InAl2N3 (Amm2) by PET-OMAD-S (machine-learned potential) → cell volume per atom 11.6 A^3/atom
hexagonal URhAl (P6̄2m), under uniaxial strain of +1.5% in the [0001] direction by PBEsol → cell volume per atom 17.9 A^3/atom; vs measured: unstrained URhAl (P-62m): volume 18.79 Å³/atom (diffraction)